{"compound": "Cu₃Co", "space_group": "Imm2, orthorhombic", "method": "PBEsol", "atomic volume [Å^3/atom]": 11.1}
{"compound": "wurtzite GaAs", "space_group": "P63mc", "method": "PET-OMAD-S+D3(BJ) (machine-learned potential)", "atomic volume [Å^3/atom]": 22.0, "experimental value": "GaAs (F-43m): volume 22.59 Å³/atom (diffraction)"}